Simulation summary

MACE-MPA-0 (machine-learned potential) predicts that Sc3CuO (space group P4/mbm) has a volume of 16.2 A^3/atom. MACE-MPA-0 (machine-learned potential) predicts that Ge7Si2C3 (space group Cm) has a volume of 16.3 A^3/atom. GGA-PBEsol gives IrCr2BiO8 (space group Cmmm) a volume of 10.9 A^3/atom. GGA-PBEsol predicts that C4H12I4N2 (space group P-1) has a volume of 14.6 A^3/atom. Experiment gives it a volume of 14.31 Å³/atom (85 K, diffraction). SevenNet-l3i5 (machine-learned potential) predicts that ZrTiPd2Si2 (space group P-4m2) has a volume of 18.0 A^3/atom. GGA-PBEsol gives K2AgAuS2 (space group Pmmn) a volume of 24.3 A^3/atom. GGA-PBEsol gives CaNiSi2 (space group Cmmm) a volume of 16.4 A^3/atom. GGA-PBEsol gives Hf4Fe4Cu2Rh2AlIn3 (space group Fmm2) (biaxial ε∥ = +1%, (001) plane) a volume of 15.2 A^3/atom. PET-OMat-S (machine-learned potential) gives CeY3Rh4P4 (space group C2) (-1% biaxial strain in the (001) plane) a volume of 18.7 A^3/atom. rev-vdW-DF2 predicts that MgCu2ZnO4 (space group Pmm2) has a volume of 11.0 A^3/atom. HISS predicts that V3Te4 (space group R-3) has a volume of 25.0 A^3/atom. Experiment gives V3Te4 (C2/m) a volume of 22.29 Å³/atom (diffraction). r²SCAN gives VAu (space group P4/mmm) (-1.5% uniaxial strain along [001]) a volume of 15.2 A^3/atom. SevenNet-l3i5 (machine-learned potential) predicts that TaAu (space group P4/mmm) has a volume of 17.8 A^3/atom. GGA-PBEsol gives NbRuCoPt (space group Pmmm) (+1.5% biaxial strain in the (001) plane) a volume of 13.9 A^3/atom. r²SCAN predicts that TaNbNi3 (space group P4mm) has a volume of 13.5 A^3/atom. GGA-PBEsol gives Ca2IrGaO6 (space group C2/m) a volume of 11.2 A^3/atom. SevenNet-0 (machine-learned potential) gives UFeGa5 (space group P4/mmm) (+3% uniaxial strain along [110]) a volume of 17.5 A^3/atom. GGA-PBEsol predicts that Ge3SeTe2 (space group Immm) has a volume of 24.3 A^3/atom. PET-OMat-S (machine-learned potential) predicts that Rb2SnBrI3 (space group I4mm) has a volume of 50.9 A^3/atom. HSE06 gives Al2NP (space group R3m) (at 6 GPa) a volume of 14.3 A^3/atom. r²SCAN gives In4Ga3P5Bi2 (space group R3m) a volume of 21.8 A^3/atom. GGA-PBEsol gives Ag2CrSe2F (space group Pmmn) (non-spin-polarized) a volume of 16.7 A^3/atom. GGA-PBEsol predicts that Ca4BiTe2Br (space group I4/mmm) has a volume of 31.1 A^3/atom. HSE06 predicts that PdSe (space group P63/mmc) has a volume of 18.1 A^3/atom. When PdSe (P42/mbc) is measured, the volume is 19.50 Å³/atom (153 K, diffraction).